[r²SCAN] c-Zr₃N₄ (I4̄3d): V/N = 11.1 Å3/atom; vs observed: volume = 10.94 Å³/atom (diffraction)
[HSE06+D3] Ag2In2GeSe6 (Cc): V/N = 25.1 Å3/atom; vs observed: volume = 25.76 Å³/atom (diffraction)
[vdW-DF-cx] schreibersite (Fe₃P): V/N = 10.8 Å3/atom
[r²SCANh] Ba₃MgTa₂O₉ (barium magnesium tantalum oxide) (P3̄m1): V/N = 13.6 Å3/atom; vs observed: volume = 13.65 Å³/atom (diffraction)
[rVV10] pretulite (ScPO₄): V/N = 10.8 Å3/atom; vs observed: volume = 10.43 Å³/atom (diffraction)
[vdW-DF2] chalcopyrite LiGaTe₂: V/N = 33.1 Å3/atom
[PBE0] cristobalite-type BPO4 (I-4): V/N = 10.7 Å3/atom; vs observed: volume = 10.38 Å³/atom (diffraction)
[PBE] ZnAs2 (P21/c): V/N = 24.2 Å3/atom; vs observed: volume = 23.29 Å³/atom (diffraction)
[r²SCAN] cotunnite-type SnCl2 (Pnma): V/N = 27.7 Å3/atom; vs observed: volume = 26.49 Å³/atom (diffraction)
[PBE] xenotime YPO₄ (I4₁/amd): V/N = 12.3 Å3/atom; vs observed: volume = 11.87 Å³/atom (diffraction)
[PBEsol] La₂O₂(SO₄) (C2/c): V/N = 13.5 Å3/atom
[r²SCAN+D3] topaz-OH (Al₂SiO₄(OH)₂) (Pnma): V/N = 8.0 Å3/atom